Computed values

InAl2N2As (Imm2, #44) by PBEsol -> density 4.998 g/cm³, mean distance to the nearest neighbour 2.064 Å, lattice constant a 3.110 Å, lattice constant b 11.58 Å, lattice constant c 5.013 Å, mean distance from the N site to its 4 nearest neighbours 1.991 Å
D022 VAl3 (I4/mmm) by PBEsol -> density 3.797 g/cm³, mean distance to the nearest neighbour 2.644 Å, lattice constant a 3.739 Å, lattice constant c 8.249 Å, mean distance from the Al site to its 12 nearest neighbours 2.737 Å; vs measured: a = 3.777, c = 8.324 Å (powder X-ray diffraction)
hcp rubidium (P6_3/mmc, #194) by PBEsol -> density 1.643 g/cm³, mean distance to the nearest neighbour 4.926 Å, lattice constant a 4.926 Å, lattice constant c 8.220 Å, mean distance from the Rb site to its 12 nearest neighbours 4.962 Å; vs measured: Rb (Im-3m): density = 1.532 g/cm³ (at STP)
titanium dioxide (TiO2) (P6_3/mmc, #194) by r2SCAN -> density 1.816 g/cm³, mean distance to the nearest neighbour 1.810 Å, lattice constant a 5.915 Å, lattice constant c 9.643 Å, mean distance from the Ti site to its 4 nearest neighbours 1.810 Å; vs measured: TiO2 (rutile, P42/mnm): density = 4.245 g/cm³
Ta5VC6 (Pmmm, #47) by PBE -> density 13.01 g/cm³, mean distance to the nearest neighbour 2.203 Å, lattice constant a 3.137 Å, lattice constant b 4.447 Å, lattice constant c 9.406 Å, mean distance from the V site to its 6 nearest neighbours 2.193 Å
PbSnS2 (R-3m) by rev-vdW-DF2 -> density 6.346 g/cm³, mean distance to the nearest neighbour 2.929 Å, lattice constant a 4.163 Å, lattice constant c 20.40 Å, shortest distance from Pb to another atom 2.975 Å; vs measured: PbSnS2 (teallite, Pnma): density = 6.36 g/cm³ (measured on mineral)
KSnPBr2 (P-6m2, #187) by PBEsol -> density 3.650 g/cm³, mean distance to the nearest neighbour 2.776 Å, lattice constant a 4.391 Å, lattice constant c 9.497 Å, mean distance from the Sn site to its 5 nearest neighbours 2.645 Å
PbZrO3 (Amm2) by PBE (remark: doubtful) -> density 7.666 g/cm³; vs measured: PbZrO3 (Pbam): density = 8.3 g/cm³
Pb2NbSnSe6 (P4/mmm, #123) by PBE -> density 6.333 g/cm³, mean distance to the nearest neighbour 2.732 Å, lattice constant a 5.142 Å, lattice constant c 10.91 Å, mean distance from the Se site to its 2 nearest neighbours 2.623 Å
Cu2AuAl (Fm-3m) by PBEsol -> density 10.66 g/cm³, mean distance to the nearest neighbour 2.609 Å, lattice constant a 6.025 Å, mean distance from the Au site to its 8 nearest neighbours 2.609 Å
LiLaSn2O6 (I-42m, #121) by PBE -> density 6.089 g/cm³, mean distance to the nearest neighbour 2.151 Å, lattice constant a 5.642 Å, lattice constant c 8.213 Å, mean distance from the Li site to its 8 nearest neighbours 2.664 Å
selenium (Se) (Pmc2_1, #26), under 4 GPa by PBEsol -> density 6.336 g/cm³; vs measured: Se (hexagonal (metallic), P3121) at ambient pressure: density = 4.79 g/cm³